Calculations on Zr2InC MAX phase in P63/mmc with PBEsol yield a bulk modulus B of 129 GPa. Measurements on it find a bulk modulus of 127 GPa (211 MAX phase, hexagonal, powder, high-pressure XRD in DAC).
Calculations on the mercury arsenide HgAs₂ in P4₁2₁2, #92 (temperature: 300) with r2SCAN yield a LTC in the direction of easiest heat flow at 300 K from the phonon Boltzmann equation at the r2SCAN level of 0.62 W/(m·K), a lattice contribution to the thermal conductivity at 300 K (directional average, single isotope per element, r2SCAN + BTE) of 0.56 W/(m·K), a four-phonon contribution to the total scattering rate of heat-carrying phonons at 300 K (BTE, r2SCAN) of 26.4 %, a thermal-conductivity-weighted median phonon mean free path at 300 K from r2SCAN BTE calculations of 46.2 nm, a BTE-calculated LTC along the a axis at 300 K using r2SCAN of 0.53 W/(m·K) and a lattice thermal conductivity along the b axis at 300 K (BTE, r2SCAN) of 0.53 W/(m·K).
Calculations on Cs1 Ge1 Mg1 Rb1 Te4 in C2, #5 with r²SCAN+rVV10 yield an E_compound − E_competing phases of 25 meV per atom.
Calculations on a (112̄2) slab of titanium tin oxide Ti₂SnO₆ in P3̄1m, #162 with r2SCAN yield a specific surface energy of 1.16 J/m^2.
Calculations on Au3Cr7O12 in P63/mcm with HSE06 yield a volume of 11.1 A^3/atom.
With r²SCAN+rVV10, we obtain for the cesium aluminum antimonide CsAlSb₄ in Pnma, #62 a volume of 35.7 A^3/atom.
With r²SCAN+U, we obtain for V2O5 in C2/m a shear modulus of 23 GPa and a Young modulus of 60 GPa.
With HSE06, we obtain for BiCd2BF4 in C2 a volume of 25.6 A^3/atom.
Calculations on SrSi2 in P-3m1 with r2SCAN yield a volume of 23.4 A^3/atom. Experimentally, SrSi2 (P4332) has a volume of 23.26 Å³/atom (diffraction).
Calculations on the Ga2 Ge3 Se1(116) surface in I4̄m2, #119 with r²SCAN+rVV10 yield a specific surface energy of 0.91 J/m^2.
Calculations on monoclinic lithium metavanadate in C2/c, #15 with at 0 K, the Pockels tensor yield a max. clamped EO coefficient r_ij of 0.00 pm/V, a constant-strain n³r normalised by the permittivity along the field for the most favourable direction of 0.00 pm/V and a largest n³r at constant strain of 0.00 pm/V.
With r²SCAN+rVV10, we obtain for Ba1 S4 Si1 Zn1 in Ama2, #40 (remark: without LO-TO splitting) a highest-frequency Γ mode without LO–TO splitting of 546 1/cm.
With r2SCAN, we obtain for As1 S1 Sc2 in R3̄m, #166 a volumetric mass density of 4.27 g cm⁻³, an E_compound − E_competing phases of 6 meV per atom, a cohesive energy per atom of 5.34 eV per atom and an electronic density of states at the Fermi level N(E_F) of 0.37 per eV per atom.
Calculations on a (101̄0) slab of Y-Mn-Co compound YMnCo₄ in P6₃mc, #186 with r2SCAN yield a work function φ of 3.22 eV.
Calculations on ZnCN₂ (zinc cyanamide) in P4₂/mmc, #131 with r²SCAN+rVV10 yield an E_form of -0.12 eV per atom.
With r2SCAN, we obtain for the cobalt osmium silicide Co₂OsSi₄ in I4₁/a, #88 a bulk modulus B of 203 GPa.
Calculations on a (201̄) slab of calcium nickel scandium oxide Ca₃Ni₈ScO₁₆ in Pm, #6 with r2SCAN yield a specific surface energy of 1.88 J/m^2.
Calculations on a (0001) slab of Ti-Pt compound Ti₅Pt₃ in P6₃/mcm, #193 with PBEsol yield a specific surface energy of 2.07 J/m^2.
Calculations on Al2TiO5 in P-1 with TASK yield a theoretical E_g^dir − E_g (TASK) of 0.16 eV.
With r2SCAN, we obtain for the beryllium hafnium nitride Be₄HfN₄ in I4/m, #87 a volume of 7.8 A^3/atom.
With r²SCAN, for the best-conducting or the mean polarisation, we obtain for HfN (hafnium nitride) in P6₃/mmc, #194 a photon energy at which the interband ε_2 reaches 1 for the best-conducting or the mean polarization of 0.35 eV.
Calculations on the iron beryllium silicide FeBe₂Si₃ in I4cm, #108 with r2SCAN yield a bulk modulus B of 140 GPa.
Calculations on the titanium beryllium silicide TiBeSi in P6₃/mmc, #194 with r2SCAN yield an E_form of -0.55 eV per atom.
Calculations on Na2 S5 Si1 Zn2 in P2₁, #4 with TASK yield a theoretical E_g^dir − E_g (TASK) of 0.00 eV.